Hf₂ZrVN₄ (P4mm) by HISS (remark: not the ground state; doubtful) → volume per atom 11.3 A^3/atom
K3LuBrCl5 (P1) by r2SCAN+D3(BJ)-ATM+SOC → volume per atom 31.7 A^3/atom
Ti₂ZrMo₂ (R3̄m) by r2SCAN+SOC → volume per atom 17.4 A^3/atom
tantalum phosphide (P6̄2m) by PET-OMat-S (machine-learned potential) → volume per atom 18.0 A^3/atom
KHI2 (I4/mcm), +3% biaxial strain in the (001) plane by PET-OMat-S (machine-learned potential) → volume per atom 38.6 A^3/atom
TiCuAl₄ (I4/mmm) by PET-MAD-S 1.6 (machine-learned potential) → volume per atom 18.4 A^3/atom
MnOsSi₄ (P4/mmm) by TM → volume per atom 13.6 A^3/atom
Zn₂SnSiAsP₃ (P1) by DFT (r2SCAN) → volume per atom 21.3 A^3/atom
Sc₂GeSb₂Te₇ (P3̄m1) by r2SCAN+rVV10 → volume per atom 30.8 A^3/atom
ScPtPdIn (F4̄3m) by MACE-MPA-0 (machine-learned potential) → volume per atom 17.9 A^3/atom
NbMoN (P4/nmm), +1% biaxial strain in the (001) plane by DFT (r2SCAN) → volume per atom 12.6 A^3/atom
BaHfAs₂O₈ (P3̄) by DFT-PBEsol → volume per atom 15.5 A^3/atom
Cd₃HgSTe₃ (Pm), at 1.5 gigapascals by Stillinger-Weber (force field) → volume per atom 30.5 A^3/atom
YTeBr (Pmmn), -1% biaxial strain in the (001) plane by HSE06+D3 → volume per atom 34.9 A^3/atom
LaNiBi (P6₃/mmc) by DFT-PBEsol → volume per atom 24.1 A^3/atom
Heusler YPd₂Sn by hybrid DFT (HSE06) → volume per atom 19.2 A^3/atom; vs experiment: volume 18.81 Å³/atom (diffraction)
In₃NSb₂ (P3m1) by MS1 → volume per atom 28.0 A^3/atom
SrCaMgPAs (Cmc2₁) by DFT (r2SCAN) → volume per atom 26.0 A^3/atom
Pb₂Sn₂Se₂STe (Cm) by r2SCAN+rVV10 → volume per atom 28.5 A^3/atom
Hf2Mn3Fe (R-3m), -1% uniaxial strain along [0001] by hybrid DFT (HSE06) (remark: doubtful) → volume per atom 17.2 A^3/atom
Ta₂Mo (Cmcm) by hybrid DFT (HSE06) → volume per atom 17.1 A^3/atom
aluminium selenide (P3m1) by PET-MAD-S 1.6+D3(BJ) (machine-learned potential) → volume per atom 22.8 A^3/atom; vs experiment: Al2Se3 (Cc): volume 24.63 Å³/atom (diffraction)
Nb₄N₂SnS (P6̄m2) by DFT (LDA) → volume per atom 14.1 A^3/atom
Sn₂Ge₉Pb (P3m1) by DFT-PBEsol → volume per atom 26.2 A^3/atom
PbMg₄SeTe₄ (I4/mmm), at 2 gigapascals by DFT (LDA) → volume per atom 25.2 A^3/atom
ordered HgSe₀.₅S₀.₅ (C2/m) by PET-OMat-S (machine-learned potential) → volume per atom 26.6 A^3/atom
PdIn (P2₁3) by DFT (LDA) → volume per atom 16.9 A^3/atom
HfSnSe3S (Cm) by PET-OMat-S+D3(BJ) (machine-learned potential) → volume per atom 24.5 A^3/atom
MgSc₂In₃ (P2/m) by DFT (r2SCAN) → volume per atom 22.2 A^3/atom
TiVGe (I4/mmm), under uniaxial strain of -0.5% in the [100] direction by MACE-MPA-0 (machine-learned potential) → volume per atom 15.1 A^3/atom
ordered GaAs₀.₅Sb₀.₅ (P3m1), at 8 gigapascals by DFT (r2SCAN) → volume per atom 23.2 A^3/atom
silver(I) oxide (P4₂/mnm) by hybrid DFT (HSE06) → volume per atom 16.1 A^3/atom; vs experiment: Ag2O (Pn-3m): volume 17.98 Å³/atom (diffraction)